Computed values

| Crystal | Space group | Functional | Remark | ω_max(Γ) [cm-1] | measured |
|---|---|---|---|---|---|
| GeSi3 | P3m1 | PBEsol | without LO-TO splitting | 490 | Si0.75Ge0.25 (diamond-type random alloy, Fd-3m): highest zone-centre phonon = 502 cm⁻¹ (film, 300 K, Raman scattering) |
| AlBNSb | R3m | PBEsol | without LO-TO splitting | 813 | - |